Q: What does PBE+D3 give for C15 NbCr2 (Fd-3m)?
A: The ΔE<sub>f</sub> is 0.0 eV/atom.
In experiments on it, the formation enthalpy is -8.701 kJ/mol, or -0.03006 eV/atom (drop solution calorimetry).

Task: estimate the HSEsol result for europium(II,III) sulfide (I-43d).
Answer: ΔE<sub>f</sub> -2.0 eV/atom

Task: estimate the DFT (PBEsol) result for Heusler Rh<sub>2</sub>MnSn (Fm-3m).
Answer: ΔE<sub>f</sub> -0.4 eV/atom

Task: estimate the PBE+D3 result for cerium sesquioxide (P-3m1).
Answer: ΔE<sub>f</sub> -3.3 eV/atom
Experimentally, it has a formation enthalpy of -429.31 kcal/mol (hexagonal, 298.15 K, oxygen bomb calorimetry).

Q: What does MS2 give for matlockite-type barium chloride fluoride (P4/nmm)?
A: The ΔE<sub>f</sub> is -3.4 eV/atom.

Q: What does RPBE give for ThS (Fm-3m)?
A: The ΔE<sub>f</sub> is -1.7 eV/atom.
As measured, ThS (Fm-3m) has a formation enthalpy of -94.5 kcal/mol (single crystal, 298 K).

Q: What does SCAN give for cesium bismuth telluride (C2/m)?
A: The ΔE<sub>f</sub> is -0.3 eV/atom.

Q: What does vdW-DF2 give for Bi<sub>12</sub>TiO<sub>20</sub> (I23)?
A: The ΔE<sub>f</sub> is -1.6 eV/atom.

Q: What does rev-vdW-DF2 give for chalcopyrite ZGP?
A: The ΔE<sub>f</sub> is -0.2 eV/atom.
Experimentally, it has a formation enthalpy of -96.7 kJ/mol.

Task: estimate the AM05 result for manganese germanium diarsenide (I-42d).
Answer: ΔE<sub>f</sub> 0.1 eV/atom

Q: What does DFT (PBEsol) give for sodium aluminum fluoride (P2<sub>1</sub>/c)?
A: The ΔE<sub>f</sub> is -3.1 eV/atom.
In the lab, Na3AlF6 (P21/c) shows a formation enthalpy of -3301.2 kJ/mol.

Task: estimate the revPBE+D3 result for olivine-type Mg<sub>2</sub>GeSe<sub>4</sub>.
Answer: ΔE<sub>f</sub> -0.9 eV/atom